DFT results

Ca2ZnN2 (I4/mmm) by r2SCAN+rVV10 → formation energy from the elements -0.91 eV atom⁻¹ [experiment: formation enthalpy = -378.9 kJ/mol (powder, high-temperature oxide melt drop solution calorimetry)]